Simulation summary

* Al10Ga2C3 [C2]: PBE+D3 (remark: doubtful: it includes the strain energy of another functional's geometry) E_f 0.3 eV atom⁻¹
* rhombohedral Ca2N [R-3m]: MACE-MPA-0 (machine-learned potential) E_f -0.8 eV atom⁻¹
* hexagonal HfZnGa [P-62m]: DFT-PBEsol E_f -0.3 eV atom⁻¹
* WMoTe2Se2, two-dimensional structure: DFT-PBEsol E_f -0.4 eV atom⁻¹
* orthorhombic NiGe [Pnma]: DFT (r2SCAN) (remark: doubtful: it includes the strain energy of another functional's geometry) E_f -0.3 eV atom⁻¹
* monoclinic PbHg2SeTe2 [Cm]: LAK (remark: doubtful: it includes the strain energy of another functional's geometry) E_f -0.2 eV atom⁻¹
* orthorhombic LaLuO2Cl2 [Imma]: DFT (r2SCAN) (remark: doubtful: it includes the strain energy of another functional's geometry) E_f -3.4 eV atom⁻¹
* monoclinic La4Y2O9 [C2/m]: DFT (LDA) (remark: doubtful: it includes the strain energy of another functional's geometry) E_f -3.8 eV atom⁻¹
* cubic Li4ZnCd3P4 [P-43m]: PET-OMAD-S+D3(BJ) (machine-learned potential) E_f -0.5 eV atom⁻¹
* tetragonal Ga3N2As [I-4m2]: PBE+D3(BJ) (remark: doubtful: it includes the strain energy of another functional's geometry) E_f -0.2 eV atom⁻¹
* BaZnOSe [Pm]: PW91 (remark: doubtful: it includes the strain energy of another functional's geometry) E_f -1.8 eV atom⁻¹
* PbZrBr6 [P312]: DFT (LDA) (remark: doubtful: it includes the strain energy of another functional's geometry) E_f -1.5 eV atom⁻¹
* monoclinic FeNbTe3 [P21/m], two-dimensional structure, layer count 1: SevenNet-l3i5 (machine-learned potential) (remark: doubtful: it includes the strain energy of another functional's geometry) E_f -0.3 eV atom⁻¹
* 4H-SiC [P63mc]: DFT (r2SCAN) E_f -0.4 eV atom⁻¹; vs lab value: formation enthalpy = -66.6 kJ/mol (4H)
* Hf2TeSeS2, two-dimensional structure: MACE-MPA-0 (machine-learned potential) E_f -1.3 eV atom⁻¹
* rhombohedral CdHgTe2 [R3m]: DFT-PBE (remark: doubtful: it includes the strain energy of another functional's geometry) E_f -0.3 eV atom⁻¹
* GaAsP2Se6 [R3], sheet, 1 layer: rVV10 E_f 0.0 eV atom⁻¹
* LiCaN [Pnma]: MACE-MPA-0 (machine-learned potential) E_f -0.7 eV atom⁻¹; vs lab value: formation enthalpy = -217 kJ/mol (powder, high-temperature oxide melt drop solution calorimetry)
* monoclinic WO2 [P21/c]: DFT-PBE E_f -1.6 eV atom⁻¹; vs lab value: formation enthalpy = -589.5 kJ/mol (298.15 K)
* CdTiBrCl5, two-dimensional structure: AM05 E_f -1.4 eV atom⁻¹
* rhombohedral MgZnGe2O6 [R3]: DFT-PBE (remark: doubtful: it includes the strain energy of another functional's geometry) E_f -1.8 eV atom⁻¹
* rhombohedral Hf5GeN8 [R-3m]: vdW-DF-C09 (remark: doubtful: it includes the strain energy of another functional's geometry) E_f -1.7 eV atom⁻¹
* β-GaS [P63/mmc]: r2SCAN+D3(BJ) E_f -0.8 eV atom⁻¹; vs lab value: formation enthalpy = -209.2 kJ/mol (298 K)
* NbAsP [C2/m]: PET-OMat-S+D3(BJ) (machine-learned potential) E_f -0.6 eV atom⁻¹